Q: What does HSE06 give for RhBO<sub>3</sub> [R-3c]?
A: The calculated smallest direct gap is 3.28 eV, the crystal density is 6.03 g cm⁻³ and the energy relative to competing phases is -57 meV/atom.

Task: estimate the HSE06 result for Gd<sub>3</sub>FeO<sub>6</sub> (gadolinium iron oxide) [Cmc2<sub>1</sub>].
Answer: calculated smallest direct gap 4.49 eV

Q: What does HSE06 give for strontium hexagallate magnetoplumbite?
A: The calculated smallest direct gap is 3.99 eV.

Task: estimate the HSE06 result for Al<sub>3</sub>AsTe<sub>3</sub> [Cm].
Answer: calculated smallest direct gap 1.31 eV and bandgap calculated with spin–orbit coupling (SOC) 1.14 eV

Q: What does HSE06 give for lithium orthoantimonate [P2/c]?
A: The calculated smallest direct gap is 5.25 eV.

Q: What does HSE06 give for Mg<sub>4</sub>Sb<sub>2</sub>O<sub>9</sub> [P-3c1]?
A: The calculated smallest direct gap is 4.84 eV and the bandgap calculated with spin–orbit coupling (SOC) is 4.81 eV.

Measurements on Ba2BiNbO6 (double perovskite, R-3) find a smallest direct gap of 3.24 eV (film, UV-vis transmission and reflection).
Task: estimate the HSE06 result for Ba<sub>2</sub>BiNbO<sub>6</sub> (barium bismuth niobium oxide) [R-3].
Answer: calculated smallest direct gap 3.19 eV

Task: estimate the HSE06 result for Ag2MgGeTe4 [I-42m].
Answer: calculated smallest direct gap 0.77 eV and bandgap calculated with spin–orbit coupling (SOC) 0.54 eV

Task: estimate the HSE06 result for LiBSe2 [I-42d].
Answer: calculated smallest direct gap 2.83 eV and bandgap calculated with spin–orbit coupling (SOC) 2.79 eV

Q: What does HSE06 give for Li<sub>2</sub>MgSnS<sub>4</sub> (lithium magnesium tin sulfide) [I-4]?
A: The calculated smallest direct gap is 3.67 eV, the bandgap calculated with spin–orbit coupling (SOC) is 3.65 eV, the crystal density is 2.65 g cm⁻³ and the energy relative to competing phases is -13 meV/atom.

Q: What does HSE06 give for CdGeAsP [I2<sub>1</sub>2<sub>1</sub>2<sub>1</sub>]?
A: The calculated smallest direct gap is 1.13 eV.

Q: What does HSE06 give for ordered In<sub>1.5</sub>Ga<sub>0.5</sub>O<sub>3</sub> [Ia-3]?
A: The calculated smallest direct gap is 2.87 eV, the crystal density is 6.94 g cm⁻³ and the energy relative to competing phases is 45 meV/atom.